Computed values

optB88-vdW run on IrKS2 (space group P-3m1), (11-20)-oriented surface, 11.0 Å thick layer (remark: doubtful: it includes the strain energy of another functional's geometry) finished: specific surface energy = 1.06 J/m^2
GGA-PBEsol run on Sr5Sn2 (space group C2/c) finished: mean atomic volume = 40.7 Å^3/atom
r²SCAN+rVV10 run on palmierite-type strontium orthovanadate, Hf_V, substituted fraction x = 1/4 finished: calculated max. energy gap near EF = 3.586 eV, calculated HOMO-LUMO energy gap ΔEHL = 0.079 eV; vs measured: undoped Sr3V2O8 (R-3m): band gap 3.45 eV (powder, 295 K, UV-visible diffuse reflectance)
HSE run on BaPtSnGe2 (space group I4mm), Pd substituting for Pt, 1 in 5 finished: average DOS within approximately ±0.4 eV of the Fermi level = 0.306 states/eV per atom
PBEsol+DMFT run on NiAs-type magnesium telluride, Ru_Mg, substituted fraction x = 1/24 finished: maximum long-time d-shell magnetic moment in the paramagnetic phase = 0.000 μB, highest instantaneous on-site magnetic moment of the d electrons = 1.201 μB
GGA-PBEsol run on CN3NbW3 (space group Cm), Mo_W (next to 1 C and 5 N), substituted fraction x = 1/9 finished: average DOS within approximately ±0.4 eV of the Fermi level = 0.356 states/eV per atom
HSE06+D3(BJ) run on 1T-niobium disulfide (space group P-3m1), Sb_S, substituted fraction x = 1/18 finished: energy of substitution = 1.76 eV
SOGGA run on CuIr4La2Si3 (space group P-4m2), O_i (q = 0), 30 atoms/cell finished: average DOS within approximately ±0.4 eV of the Fermi level = 0.464 states/eV per atom